DFT results

compound & symmetry & system & measured & method & remark & result \\
\hline
orthorhombic K2Ag3Au7 & Imm2, no. 44 & (011) facet & - & RPBE & relaxed again to a volume 8% larger than its try's & ΔE_CO* (RPBE) -0.36 eV \\
ScAlO3 & R3c & - & ScAlO3 (perovskite, Pnma): shear modulus = 140 GPa (isotropic aggregate) & r2SCAN & - & rigidity modulus 110 GPa; elastic modulus 277 GPa \\
tetragonal Ba4Ti2O7(O2) & P4/mmm, no. 123 & - & - & r2SCAN+U+rVV10 & - & enthalpy of formation -3.11 eV atom⁻¹ \\
Nb3Ga & P4/mmm & - & Nb3Ga (Pm-3n): band gap = 0 eV (a metal, no gap) & r2SCAN & - & theoretical E_gap 0.00 eV \\
tetragonal manganese distannide & I4/mcm, no. 140 & - & - & r2SCAN & - & rigidity modulus 42 GPa; elastic modulus 101 GPa \\
Fe6Ga & R-3m & (01-15) surface & - & r2SCAN & - & work function 3.84 eV \\
PbBi5O7(NO3)4F & P1 & - & - & optB86b-vdW & - & ρ 6.95 g/cm3; ΔE vs. competing phases 31 meV per atom \\
Nb2IrAl3 & P63/mmc & - & - & r2SCAN & - & rigidity modulus 108 GPa; elastic modulus 271 GPa \\
orthorhombic Lu3Y3Ni2 & Amm2, no. 38 & - & - & r2SCAN & the magnetic order is undecided & maximum magnetic moment on an individual atom 0.15 μB; Js 0.12 T; absolute value of the spin polarization at EF 7 %; ferromagnetic stabilization energy relative to the lowest competing magnetic order 1.4 meV per magnetic atom \\
monoclinic LiLa2BiO6 & P21/c, no. 14 & - & - & HSE06 & - & theoretical E_gap 4.10 eV \\
Lu6CoV5O24 & I-4 & - & - & r2SCAN+U & - & enthalpy of formation -2.94 eV atom⁻¹ \\
CuMnVO4 & Cmcm & - & volume = 11.67 Å³/atom (293 K, diffraction) & r2SCAN+U & - & volume 11.6 A^3/atom \\
Ta2Co2AlGe & P-4m2 & (112) surface & - & r2SCAN & - & work function 4.37 eV \\
neodymium dititanate pyrochlore & - & - & Nd2Ti2O7 (P21): volume = 12.26 Å³/atom (293 K, diffraction) & r2SCAN+U & - & volume 12.5 A^3/atom \\
cubic Mg2RuH6 & Fm-3m, no. 225 & neutral V_Ru & - & r2SCAN & - & total magnetic moment change ΔM upon vacancy formation 0.00 μB \\
CuNi2S3 & R3m & - & - & r2SCAN & - & enthalpy of formation -0.36 eV atom⁻¹ \\
orthorhombic BaAgCuSe2 & Pnma, no. 62 & - & - & r2SCAN & - & magnetic moment 0.00 μB per atom \\
trigonal Cs2BeSiH6 & P3m1, no. 156 & - & - & r2SCAN & - & theoretical lowest direct bandgap 3.65 eV \\
trigonal Ta6CN2 & P-31m, no. 162 & - & - & PBEsol & - & ρ 15.67 g/cm3; ΔE vs. competing phases 18 meV per atom; Fermi-level density of states 0.32 per eV per atom \\
orthorhombic CaAuGa & Pnma, no. 62 & - & - & r2SCAN & - & enthalpy of formation -0.77 eV atom⁻¹ \\
monoclinic Ba3BeO3(O2) & P21, no. 4 & - & - & PBEsol & - & ρ 5.15 g/cm3; ΔE vs. competing phases 56 meV per atom \\
monoclinic Zn19Hf3Zr16NbN40 & Cm, no. 8 & - & - & r2SCAN & - & ρ 6.62 g/cm3; ΔE vs. competing phases 36 meV per atom; E_coh per atom 5.35 eV atom⁻¹ \\
Li4Al2SbTe2I3 & P-4m2 & - & - & r2SCAN+rVV10 & - & volume 30.5 A^3/atom \\
monoclinic Zr5Ti7O24 & Pc, no. 7 & - & - & r2SCAN & - & ρ 5.05 g/cm3; ΔE vs. competing phases 13 meV per atom; E_coh per atom 7.08 eV atom⁻¹ \\
trigonal Fe2Ga3 & P-3m1, no. 164 & (0001) facet & - & r2SCAN & - & E_surf 1.53 J m⁻² \\
orthorhombic InSi2N3 & Cmc21, no. 36 & - & - & r2SCAN & - & volume 11.5 A^3/atom \\
orthorhombic Sr7PbCu24O32 & Pmmm, no. 47 & - & - & r2SCAN+U & - & maximum magnetic moment on an individual atom 0.63 μB; Js 0.00 T \\
Ba2Ti9Sb9 & Cm & - & - & r2SCAN+rVV10 & - & maximum magnetic moment on an individual atom 0.59 μB; Js 0.00 T; absolute value of the spin polarization at EF 0.00 %; ferromagnetic stabilization energy relative to the lowest competing magnetic order -13 meV per magnetic atom \\
trigonal Sc2Ga4O9 & P-3c1, no. 165 & - & - & r2SCAN & - & bulk modulus 216 GPa \\
monoclinic Ru7Nb3O20 & P21/m, no. 11 & - & - & r2SCAN & - & volume 10.9 A^3/atom \\
monoclinic ZrWTeO8 & C2, no. 5 & - & - & r2SCAN & - & enthalpy of formation -2.18 eV atom⁻¹ \\
monoclinic Pd6AsS & C2, no. 5 & - & - & HSE06 & - & volume 15.1 A^3/atom \\